Q: What does r2SCAN+rVV10 give for WSSe (P-3m1)?
A: The calculated lowest direct band-gap energy E$_{dir}$ is 1.837 eV.
As measured, WSSe (alloy, P63/mmc) has an optical gap of 1.77 eV (1 layer, micro-photoluminescence peak).

Q: What does PET-OMat-S (machine-learned potential) give for Cd2SSe (P-4m2) (+1.5% biaxial strain in the (001) plane) (remark: without LO-TO splitting)?
A: The highest Γ-point phonon frequency is 228 cm-1.

Task: estimate the LDA result for L12 FePd$_{3}$ (Pm-3m).
Answer: near-Fermi-level density of states (DOS, window half-width ≈ 0.2 eV) 0.972 states/eV per atom, average Fermi velocity 2.860 10⁵ m/s, spin polarization around the Fermi energy -48.86 % and highest spin moment of any atom 3.164 Bohr magnetons
When it is measured, the ordered moment is 2.7 μB (Cu3Au type, for Fe).

Q: What does GGA-PBEsol give for SnGeSi (P3m1) (-1% uniaxial strain along [11-20])?
A: The near-Fermi-level density of states (DOS, window half-width ≈ 0.2 eV) is 0.046 states/eV per atom, the total energy per atom referenced to zero strain is 0.776 meV per atom and the σ (uniaxial, tension positive) is -0.970 GPa.

Q: What does LDA give for Cd7ZnS8 (P3m1) (-0.8% biaxial strain in the (11-20) plane)?
A: The volume per atom is 23.5 Å3/atom.

Q: What does GGA-PBE give for Al$_{2}$SbAs (R3m) (-0.8% biaxial strain in the (0001) plane)?
A: The min. optical phonon freq. at Γ (imag. as negative) is 59.35 cm-1.

Q: What does GGA-PBE give for ScGaMgO$_{4}$ (R3m)?
A: The electron band mass is 0.41 m_e.

Q: What does r²SCAN give for InS (Pnnm)?
A: The a-axis length is 4.707 Å, the b lattice parameter is 10.66 Å, the lattice parameter c is 3.963 Å, the mass density is 4.907 g/cm^3, the mean nearest-neighbour distance is 2.525 Å and the shortest interatomic distance involving In is 2.525 Å.
As measured, it has a = 4.443, b = 10.642, c = 3.94 Å (diffraction, on the paper's own axes) and a density of 5.18 g/cm³.